{"formula": "P4O9", "sg": "R-3", "xc": "r2SCAN+D4", "lattice energy [kJ/mol]": 123.1}
{"formula": "orthorhombic TiP2S6", "sg": "Fdd2", "case": "gap: G0W0, wavelength: 589, thickness: 500", "xc": "an independent-particle absorption spectrum (r2SCAN, shifted to G0W0's gap)", "calculated height of the onset of absorption above the band gap [eV]": 0.02, "refractive index at 589 nm": 2.61, "birefringence at 589 nm": 0.420}
{"formula": "orthorhombic Mo3S4", "sg": "Fmm2", "case": "treated as non-magnetic", "xc": "r2SCAN", "volume [Å³/atom]": 18.6, "experimental value": "Mo3S4 (R-3): volume 18.99 Å³/atom (diffraction)"}
{"formula": "tetragonal Rb2NaLuBr6", "sg": "I4/m", "xc": "r2SCAN", "electronic permittivity by r2SCAN": 2.92}
{"formula": "rhombohedral TlNbF6", "sg": "R-3", "xc": "r2SCAN", "density [g/cm³]": 5.27, "energy above competing phases [meV/atom]": -46, "cohesive energy [eV/atom]": 4.82}
{"formula": "orthorhombic Ti3Ta2Al15", "sg": "Fmmm", "xc": "PBE", "net magnetic moment [μB/atom]": 0.00}
{"formula": "rhombohedral NiScO3", "sg": "R3", "xc": "r2SCAN+U", "formation energy [eV/atom]": -2.39}
{"formula": "trigonal SrMnIrO6", "sg": "P312", "xc": "r2SCAN", "volume [Å³/atom]": 13.3}
{"formula": "trigonal LuThO2N", "sg": "P3m1", "xc": "HSE06", "calculated least direct gap [eV]": 4.38, "density [g/cm³]": 10.12}
{"formula": "monoclinic Si3ON3H", "sg": "Cc", "xc": "r2SCAN", "net magnetic moment [μB/atom]": 0.00}
{"formula": "Lu3O4F", "sg": "R-3m", "xc": "HSE06", "calculated least direct gap [eV]": 5.60, "density [g/cm³]": 9.48}
{"formula": "trigonal BaMgCu2P2", "sg": "P-3m1", "xc": "r2SCAN", "volume [Å³/atom]": 18.7}
{"formula": "TiVO4", "sg": "Cm", "xc": "r2SCAN", "largest atomic moment [μB]": 0.99, "magnetisation [T]": 0.17, "size of the spin polarisation at Fermi level [%]": 100, "lead of parallel spins over the best other order [meV per magnetic atom]": 16}
{"formula": "YAlI", "sg": "P-3m1", "xc": "r2SCAN+rVV10", "calculated band gap [eV]": 0.00}
{"formula": "rhombohedral Rb2GeTeO6", "sg": "R3", "xc": "r2SCAN", "formation energy [eV/atom]": -1.60}
{"formula": "orthorhombic W3BC", "sg": "Cmcm", "xc": "r2SCAN", "formation energy [eV/atom]": -0.15}
{"formula": "monoclinic CsUNbO6", "sg": "P2_1/c", "xc": "r2SCAN", "density [g/cm³]": 5.43, "energy above competing phases [meV/atom]": -21, "cohesive energy [eV/atom]": 6.32}
{"formula": "monoclinic MnPdH3", "sg": "C2/c", "xc": "r2SCAN", "formation energy [eV/atom]": -0.03}
{"formula": "SrZnOTe", "sg": "P63mc", "xc": "HSE06", "volume [Å³/atom]": 23.6}
{"formula": "orthorhombic Na2(ClO4)F", "sg": "Ima2", "xc": "r2SCAN", "electronic permittivity by r2SCAN": 2.01}
{"formula": "orthorhombic Cu2GaSiPS3", "sg": "Pmn2_1", "xc": "r2SCAN", "net magnetic moment [μB/atom]": 0.00}
{"formula": "monoclinic LiGeSiN3", "sg": "Cc", "xc": "PBE", "formation energy [eV/atom]": -0.71}
{"formula": "orthorhombic Sr2PtSi3", "sg": "Fmmm", "xc": "r2SCAN", "formation energy [eV/atom]": -0.82}
{"formula": "triclinic HfTaNbO7", "sg": "P1", "case": "treated as non-magnetic", "xc": "r2SCAN+rVV10", "volume [Å³/atom]": 10.1}
{"formula": "rhombohedral Mg2AsI", "sg": "R-3m", "xc": "r2SCAN", "calculated band gap [eV]": 2.24}
{"formula": "trigonal KNi2As2", "sg": "P-3m1", "xc": "r2SCAN", "density [g/cm³]": 5.03, "energy above competing phases [meV/atom]": 75, "cohesive energy [eV/atom]": 3.56, "states at Fermi level [per eV per atom]": 0.50}
{"formula": "tetragonal CoBe2Zn2", "sg": "I4/mmm", "xc": "r2SCAN", "formation energy [eV/atom]": -0.09}
{"formula": "orthorhombic Ta4Co5Si3", "sg": "Amm2", "xc": "r2SCAN", "volume [Å³/atom]": 12.6}
{"formula": "orthorhombic LiBi3O4Cl2", "sg": "Amm2", "xc": "r2SCAN+rVV10", "density [g/cm³]": 7.21, "energy above competing phases [meV/atom]": 5, "cohesive energy [eV/atom]": 3.90}
{"formula": "rhombohedral TlSbTeSe", "sg": "R3m", "xc": "HSE06", "calculated least direct gap [eV]": 0.30}
{"formula": "tetragonal Rb2CuF5", "sg": "P4/mmm", "xc": "HSE06", "calculated least direct gap [eV]": 3.58, "density [g/cm³]": 3.61}
{"formula": "cubic Laves phase CaNi2", "xc": "PBEsol", "formation energy [eV/atom]": -0.18}